[optB88-vdW] rutile MgF2 (space group P42/mnm), -3% biaxial strain in the (001) plane, other dimensions held: calculated VBM–CBM gap = 7.21 eV; vs experiment: unstrained MgF2 (P42/mnm): band gap 12.4 eV (reflectance)
[HSE06] hexagonal Ba1 Pt1 (space group P63/mmc): calculated VBM–CBM gap = 0.00 eV